DFT results

We ran HSE06 on HfZrCo2Cd (C2, no. 5) and found that its DOS near E_F (about ±0.4 eV) is 0.571 states/eV per atom. When Hf3NbC4 (Cmmm, no. 65) is calculated with PBEsol, the DOS near E_F (about ±0.2 eV) is 0.218 states/eV per atom, the VRH shear modulus G is 205.9 GPa, the Hill-averaged Young's modulus is 491.8 GPa, the ν_H is 0.194, the speed of sound (longitudinal, polycrystalline) is 6.776 km s⁻¹ and the S-wave velocity of the polycrystalline material is 4.174 km s⁻¹. We ran AM05 on MgPb2S2Se (Immm) and found that its volume per atom is 24.0 A^3/atom. We ran PBEsol on γ-trisilicon tetranitride (Fd-3m, no. 227) and found that its enthalpy of formation is -1.14 eV/atom. When Si3N4 (Fd-3m) is measured, the formation enthalpy is -776 kJ/mol, or -1.149 eV/atom (powder, oxide melt drop solution calorimetry). When In3Al2As5 (R3m) is calculated with HSE06, the lattice parameter a is 4.196 Å, the length of lattice vector c is 51.52 Å, the mass density is 4.902 g cm⁻³, the mean NN distance is 2.539 Å, the shortest As nearest-neighbour distance is 2.451 Å and the maximum first-shell As–neighbour separation r_max is 2.649 Å. When Ga2Al2N3P (Cmm2, no. 35) (+0.5% (001) biaxial strain) is calculated with PBEsol, the volume per atom is 13.0 A^3/atom. We ran r2SCAN on Ti2HfCN2 (Imm2, no. 44) and found that its mass density is 8.277 g cm⁻³, its mean NN distance is 2.146 Å, its lattice parameter a is 3.101 Å, its lattice parameter b is 4.358 Å, its length of lattice vector c is 9.329 Å and its avg. NN distance at the Hf site (6 neighbors) is 2.215 Å. When ZrAgGe2 (P4/nmm) is calculated with PBEsol, the B_0 is 122 GPa.